Co2AgAl2 [C2/m]
functional: GGA-PBEsol
average volume per atom: 13.3 Å3/atom

ZnMgSr<sub>2</sub>N [#123]
functional: GGA-PBEsol
average volume per atom: 23.3 Å3/atom

Ag<sub>3</sub>AuLa<sub>2</sub> [#25], under an applied pressure of 4 GPa
functional: vdW-DF-cx
average volume per atom: 21.9 Å3/atom

PbSn<sub>3</sub>Si<sub>2</sub> [#44], +3.6% biaxial strain parallel to (100)
functional: GGA-PBEsol
average volume per atom: 31.6 Å3/atom

Ta<sub>2</sub>ZrVGe<sub>2</sub> [#107]
functional: r2SCAN-L
average volume per atom: 17.6 Å3/atom

hexagonal La<sub>2</sub>O<sub>3</sub> [#164]
functional: rVV10
average volume per atom: 16.8 Å3/atom
experiment: La2O3 (Ia-3): volume = 18.62 Å³/atom (diffraction)

InCl [P63/mmc]
functional: PET-OMat-S (machine-learned potential)
average volume per atom: 41.1 Å3/atom
experiment: InCl (P213): volume = 29.56 Å³/atom (diffraction)

RuMoV<sub>2</sub> [#225]
functional: SG4
average volume per atom: 13.5 Å3/atom

LaAlTe2 [Pm], -2.4% uniaxial strain along [001]
functional: SCAN0
average volume per atom: 28.9 Å3/atom

GaTi<sub>2</sub>C [#160]
functional: r2SCAN meta-GGA
average volume per atom: 13.6 Å3/atom

YLuO<sub>4</sub> [#8]
functional: OFR2
average volume per atom: 12.3 Å3/atom

PbHgCu<sub>2</sub>S<sub>4</sub> [#121], -1% biaxial strain parallel to (001)
functional: PET-OMat-S (machine-learned potential)
average volume per atom: 22.6 Å3/atom

CuCd2InS4 [I-42m]
functional: HISS
average volume per atom: 23.1 Å3/atom

BeMgCd2Te4 [P-42m]
functional: r2SCAN+D3(BJ)
average volume per atom: 30.8 Å3/atom

CdZn<sub>5</sub>Ni<sub>4</sub>Pd<sub>2</sub> [#139]
functional: HSE06 hybrid DFT
average volume per atom: 13.1 Å3/atom

Sc2InYN4 [P2/m]
functional: SG4
average volume per atom: 12.3 Å3/atom